Simulation summary

HSE run on monoclinic strontium monoaluminate (C2) finished: calculated VBM–CBM gap = 5.90 eV; vs measured: SrAl2O4 (P21): band gap 6.5 eV